First-principles data

| Formula | Space group | Case | Functional | Remark | Result | lab value |
|---|---|---|---|---|---|---|
| GeN8Si4Sn | Pm, #6 | +0.8% equibiaxial strain in (001) | GFN1-xTB (tight binding) | - | theoretical direct band gap 1.914 eV | - |
| BiVSe4 | Cmmm | on the lattice of BiNbSe4 | DFT (PBEsol) | - | D(E) averaged from about 0.2 eV below to about 0.2 eV above EF 0.739 states/eV per atom; spin polarisation of the electronic states near the Fermi level 46.52 %; maximum spin magnetic moment on a single atom 0.812 μ_B | - |
| Sn3Sr4 | I-43d, #220 | - | DFT (PBEsol) | - | D(E) averaged from about 0.4 eV below to about 0.4 eV above EF 1.161 states/eV per atom | - |
| Al2Cu5Ni | R-3m, #166 | with the lattice vectors of AgCu5Al2 | DFT (PBEsol) | - | D(E) averaged from about 0.2 eV below to about 0.2 eV above EF 0.348 states/eV per atom | - |
| N5Sc3Y2 | R-3m, #166 | - | PET-OMAD-S (machine-learned potential) | - | volume per atom 12.4 Å^3/atom | - |
| β-Si3N4 | P63/m | started as P63/m | PBE+D3 | - | average electronic part of the relative permittivity 4.250 | electronic permittivity 4 |
| Al3Ga2Sb5 | I-4m2, #119 | - | MACE-MPA-0 (machine-learned potential) | - | volume per atom 29.8 Å^3/atom | - |
| Al3Ga5N8 | Pmm2, #25 | - | HSE06@PBE | - | theoretical direct band gap 2.691 eV | - |
| SnGe | F-43m | -0.5% uniaxial strain along [111] | DFT (PBE) | - | D(E) averaged from about 0.2 eV below to about 0.2 eV above EF 0.057 states/eV per atom; elastic strain energy 0.196 meV per atom; stress along the uniaxial loading direction (positive for tension) -0.387 GPa | - |
| B2Co3Ni | Fmm2, #42 | - | DFT (PBEsol) | - | theoretical Eg 0.00 eV | - |
| CaMgZn4As4 | P2/m | -3.6% biaxial strain in the (001) plane, other dimensions held | HSE06 hybrid DFT | - | theoretical Eg 0.46 eV | - |
| Si5Sn | P3m1, #156 | sheared by +1.2% between the [0001] and [11-20] axes | DFT (PBEsol) | - | elastic strain energy 0.369 meV per atom; τ 0.479 GPa | - |
| KLuS2 | R-3m | at 0.5 GPa | DFT (PBE) | without LO-TO splitting | maximum zone-center phonon frequency (no LO-TO splitting) 277 cm⁻¹ | KLuS2 (R-3m) at ambient pressure: highest zone-centre phonon 287 cm⁻¹ (single crystal, 300 K, Raman) |
| Ge3Hf3N8 | R3, #146 | - | DFT (PBE) | doubtful | hole effective mass mh* harmonically averaged over directions 1.711 m_e | - |
| bismuth scandate (BiScO3) | R3c, #161 | -1.5% equibiaxial strain in (0001) | DFT (PBE) | - | conduction-band effective mass 0.72 m_e | - |
| cubic barium zirconate | Pm-3m, #221 | -3% equibiaxial strain in (001) | AM05 | - | volume per atom 14.1 Å^3/atom | unstrained BaZrO3 (Pm-3m): volume 14.73 Å³/atom (diffraction) |
| AlAs2Sc | P3m1, #156 | - | DFT (PBE) | - | heat of formation -0.62 eV per atom | - |
| fct iron platinum | - | -0.5% equibiaxial strain in (001) | r2SCAN meta-GGA | - | volume per atom 13.9 Å^3/atom | unstrained FePt (P4/mmm): volume 13.80 Å³/atom (diffraction) |
| I7SeTa3 | P6_3mc, #186 | at 4 gigapascals | PET-MAD-S 1.6+D3(BJ) (machine-learned potential) | without LO-TO splitting | maximum zone-center phonon frequency (no LO-TO splitting) 292 cm⁻¹ | - |
| Ge2SeTe | Pmn21 | +1.12% shear strain between [001] and [010] | rev-vdW-DF2 | doubtful: the cells may differ in a second way, such as a distortion that only some of them made, so their differences needn't come from the stated change | elastic strain energy 0.277 meV per atom; τ -0.003 GPa | - |
| hcp tin | P6_3/mmc, #194 | - | DFT (PBE) | - | ρ0λ along c 6.696 10⁻¹⁶ Ω m²; energy referenced to the white-tin (A5) structure 24.03 meV per atom | - |
| Ga6In6S2Se9Te | P31m, #157 | ε_biax = +3.6% in the (0001) plane, all other strains zero | PBE+D3(BJ) | - | elastic strain energy 18.18 meV per atom; mean biaxial stress (tension positive) 2.831 GPa | - |
| AlGaN4Sb2 | Pm, #6 | - | DFT (PBE) | - | mean distance between the antimony site and the 4 closest atoms 2.358 Å | - |
| B6N5As | R32 | - | r2SCAN+rVV10 | - | conduction-band effective mass 0.66 m_e | - |